Simulation summary

* TlH3As4O12 (P1): r²SCAN B/G ratio 1.83, longitudinal sound velocity v<sub>L</sub> 3.40 km s⁻¹, speed of sound (transverse waves) 1.91 km s⁻¹, average elastic wave velocity v<sub>m</sub> 2.13 km s⁻¹, T<sub>Debye</sub> 272 K, minimum lattice thermal conductivity 0.74 W m-1 K-1
* HfPdCu<sub>2</sub> (Pmmn): r²SCAN (remark: metallic, and in good metals electrons carry most of the heat) B/G ratio 3.30, longitudinal sound velocity v<sub>L</sub> 4.41 km s⁻¹, speed of sound (transverse waves) 2.05 km s⁻¹, average elastic wave velocity v<sub>m</sub> 2.31 km s⁻¹, T<sub>Debye</sub> 281 K, minimum lattice thermal conductivity 0.79 W m-1 K-1
* BaCr<sub>2</sub>(P<sub>2</sub>O<sub>7</sub>)<sub>2</sub> (P-1): r²SCAN+U B/G ratio 1.16, longitudinal sound velocity v<sub>L</sub> 6.17 km s⁻¹, speed of sound (transverse waves) 3.91 km s⁻¹, average elastic wave velocity v<sub>m</sub> 4.30 km s⁻¹, T<sub>Debye</sub> 542 K, minimum lattice thermal conductivity 1.4 W m-1 K-1
* Ca<sub>2</sub>IrPd<sub>3</sub>Ga<sub>4</sub> (P-4m2): r²SCAN (remark: metallic, and in good metals electrons carry most of the heat) B/G ratio 3.87, longitudinal sound velocity v<sub>L</sub> 4.24 km s⁻¹, speed of sound (transverse waves) 1.86 km s⁻¹, average elastic wave velocity v<sub>m</sub> 2.10 km s⁻¹, T<sub>Debye</sub> 236 K, minimum lattice thermal conductivity 0.63 W m-1 K-1
* C<sub>14</sub>H<sub>8</sub>N<sub>6</sub>O<sub>4</sub>Pb (P2<sub>1</sub>2<sub>1</sub>2): r²SCAN+rVV10 B/G ratio 3.12, longitudinal sound velocity v<sub>L</sub> 4.00 km s⁻¹, speed of sound (transverse waves) 1.90 km s⁻¹, average elastic wave velocity v<sub>m</sub> 2.13 km s⁻¹, T<sub>Debye</sub> 297 K, minimum lattice thermal conductivity 0.95 W m-1 K-1
* Ba<sub>2</sub>Cu<sub>4</sub>BiSb<sub>3</sub> (P-4m2): r²SCAN (remark: metallic, and in good metals electrons carry most of the heat) B/G ratio 2.17, longitudinal sound velocity v<sub>L</sub> 3.62 km s⁻¹, speed of sound (transverse waves) 1.94 km s⁻¹, average elastic wave velocity v<sub>m</sub> 2.16 km s⁻¹, T<sub>Debye</sub> 223 K, minimum lattice thermal conductivity 0.50 W m-1 K-1
* alpha′-Ga<sub>2</sub>S<sub>3</sub> (Cc): r²SCAN B/G ratio 1.42, longitudinal sound velocity v<sub>L</sub> 4.53 km s⁻¹, speed of sound (transverse waves) 2.73 km s⁻¹, average elastic wave velocity v<sub>m</sub> 3.02 km s⁻¹, T<sub>Debye</sub> 321 K, minimum lattice thermal conductivity 0.71 W m-1 K-1
* FeNi<sub>4</sub>Al<sub>5</sub> (P4/mmm): r²SCAN (remark: metallic, and in good metals electrons carry most of the heat) B/G ratio 1.97, longitudinal sound velocity v<sub>L</sub> 6.72 km s⁻¹, speed of sound (transverse waves) 3.70 km s⁻¹, average elastic wave velocity v<sub>m</sub> 4.12 km s⁻¹, T<sub>Debye</sub> 538 K, minimum lattice thermal conductivity 1.5 W m-1 K-1
* rock-salt CsH (Fm-3m): r²SCAN+rVV10 B/G ratio 1.54, longitudinal sound velocity v<sub>L</sub> 2.34 km s⁻¹, speed of sound (transverse waves) 1.38 km s⁻¹, average elastic wave velocity v<sub>m</sub> 1.53 km s⁻¹, T<sub>Debye</sub> 145 K, minimum lattice thermal conductivity 0.29 W m-1 K-1
* Li<sub>4</sub>PdSnO<sub>6</sub> (C2): r²SCAN B/G ratio 1.77, longitudinal sound velocity v<sub>L</sub> 6.01 km s⁻¹, speed of sound (transverse waves) 3.41 km s⁻¹, average elastic wave velocity v<sub>m</sub> 3.80 km s⁻¹, T<sub>Debye</sub> 534 K, minimum lattice thermal conductivity 1.6 W m-1 K-1
* Sc<sub>3</sub>Ta<sub>2</sub>NbC<sub>6</sub> (C2/m): r²SCAN (remark: metallic, and in good metals electrons carry most of the heat) B/G ratio 1.31, longitudinal sound velocity v<sub>L</sub> 7.89 km s⁻¹, speed of sound (transverse waves) 4.85 km s⁻¹, average elastic wave velocity v<sub>m</sub> 5.35 km s⁻¹, T<sub>Debye</sub> 702 K, minimum lattice thermal conductivity 1.9 W m-1 K-1
* HfIrGe (Pnma): r²SCAN (remark: metallic, and in good metals electrons carry most of the heat) B/G ratio 2.20, longitudinal sound velocity v<sub>L</sub> 4.76 km s⁻¹, speed of sound (transverse waves) 2.53 km s⁻¹, average elastic wave velocity v<sub>m</sub> 2.83 km s⁻¹, T<sub>Debye</sub> 331 K, minimum lattice thermal conductivity 0.85 W m-1 K-1 [observed: Debye temperature = 301 K (polycrystal, calorimetric, T^3 term of low-temperature specific heat)]
* CeNi9Si2 (I41/amd): r²SCAN (remark: metallic, and in good metals electrons carry most of the heat) B/G ratio 2.46, longitudinal sound velocity v<sub>L</sub> 5.98 km s⁻¹, speed of sound (transverse waves) 3.07 km s⁻¹, average elastic wave velocity v<sub>m</sub> 3.44 km s⁻¹, T<sub>Debye</sub> 447 K, minimum lattice thermal conductivity 1.3 W m-1 K-1
* C<sub>2</sub>HAg<sub>2</sub>ClN<sub>2</sub>S<sub>2</sub> (P2<sub>1</sub>/c): r²SCAN+rVV10 B/G ratio 4.09, longitudinal sound velocity v<sub>L</sub> 3.11 km s⁻¹, speed of sound (transverse waves) 1.34 km s⁻¹, average elastic wave velocity v<sub>m</sub> 1.51 km s⁻¹, T<sub>Debye</sub> 177 K, minimum lattice thermal conductivity 0.50 W m-1 K-1
* Sr<sub>4</sub>MnTi<sub>3</sub>O<sub>12</sub> (Im-3m): r²SCAN+U B/G ratio 1.52, longitudinal sound velocity v<sub>L</sub> 8.21 km s⁻¹, speed of sound (transverse waves) 4.86 km s⁻¹, average elastic wave velocity v<sub>m</sub> 5.39 km s⁻¹, T<sub>Debye</sub> 706 K, minimum lattice thermal conductivity 1.9 W m-1 K-1
* Ca<sub>3</sub>TaNb<sub>3</sub>N<sub>8</sub> (R-3m): r²SCAN (remark: metallic, and in good metals electrons carry most of the heat) B/G ratio 1.38, longitudinal sound velocity v<sub>L</sub> 7.76 km s⁻¹, speed of sound (transverse waves) 4.72 km s⁻¹, average elastic wave velocity v<sub>m</sub> 5.21 km s⁻¹, T<sub>Debye</sub> 665 K, minimum lattice thermal conductivity 1.8 W m-1 K-1
* SrWO<sub>4</sub> (P4/nbm): r²SCAN B/G ratio 1.96, longitudinal sound velocity v<sub>L</sub> 4.34 km s⁻¹, speed of sound (transverse waves) 2.39 km s⁻¹, average elastic wave velocity v<sub>m</sub> 2.67 km s⁻¹, T<sub>Debye</sub> 325 K, minimum lattice thermal conductivity 0.85 W m-1 K-1
* Ti<sub>5</sub>In (P-62m): r²SCAN (remark: metallic, and in good metals electrons carry most of the heat) B/G ratio 2.20, longitudinal sound velocity v<sub>L</sub> 5.68 km s⁻¹, speed of sound (transverse waves) 3.02 km s⁻¹, average elastic wave velocity v<sub>m</sub> 3.38 km s⁻¹, T<sub>Debye</sub> 384 K, minimum lattice thermal conductivity 0.95 W m-1 K-1
* HfZrGa (Fmmm): r²SCAN (remark: metallic, and in good metals electrons carry most of the heat) B/G ratio 1.80, longitudinal sound velocity v<sub>L</sub> 4.68 km s⁻¹, speed of sound (transverse waves) 2.64 km s⁻¹, average elastic wave velocity v<sub>m</sub> 2.94 km s⁻¹, T<sub>Debye</sub> 323 K, minimum lattice thermal conductivity 0.75 W m-1 K-1
* BaCa<sub>5</sub>Mg<sub>6</sub> (Cmmm): r²SCAN (remark: metallic, and in good metals electrons carry most of the heat) B/G ratio 1.76, longitudinal sound velocity v<sub>L</sub> 4.55 km s⁻¹, speed of sound (transverse waves) 2.58 km s⁻¹, average elastic wave velocity v<sub>m</sub> 2.87 km s⁻¹, T<sub>Debye</sub> 267 K, minimum lattice thermal conductivity 0.53 W m-1 K-1
* Pr3Os (Pnma): r²SCAN (remark: metallic, and in good metals electrons carry most of the heat) B/G ratio 2.67, longitudinal sound velocity v<sub>L</sub> 2.97 km s⁻¹, speed of sound (transverse waves) 1.48 km s⁻¹, average elastic wave velocity v<sub>m</sub> 1.66 km s⁻¹, T<sub>Debye</sub> 159 K, minimum lattice thermal conductivity 0.34 W m-1 K-1
* Y<sub>4</sub>Cu<sub>3</sub>Au (Pmm2): r²SCAN (remark: metallic, and in good metals electrons carry most of the heat) B/G ratio 4.69, longitudinal sound velocity v<sub>L</sub> 3.72 km s⁻¹, speed of sound (transverse waves) 1.52 km s⁻¹, average elastic wave velocity v<sub>m</sub> 1.72 km s⁻¹, T<sub>Debye</sub> 182 K, minimum lattice thermal conductivity 0.48 W m-1 K-1
* SrMg<sub>4</sub>In<sub>15</sub> (P4/mmm): r²SCAN (remark: metallic, and in good metals electrons carry most of the heat) B/G ratio 3.57, longitudinal sound velocity v<sub>L</sub> 3.08 km s⁻¹, speed of sound (transverse waves) 1.39 km s⁻¹, average elastic wave velocity v<sub>m</sub> 1.57 km s⁻¹, T<sub>Debye</sub> 160 K, minimum lattice thermal conductivity 0.38 W m-1 K-1
* Heusler Ni<sub>2</sub>MnSn (Fm-3m): r²SCAN (remark: metallic, and in good metals electrons carry most of the heat) B/G ratio 3.30, longitudinal sound velocity v<sub>L</sub> 4.93 km s⁻¹, speed of sound (transverse waves) 2.29 km s⁻¹, average elastic wave velocity v<sub>m</sub> 2.58 km s⁻¹, T<sub>Debye</sub> 321 K, minimum lattice thermal conductivity 0.93 W m-1 K-1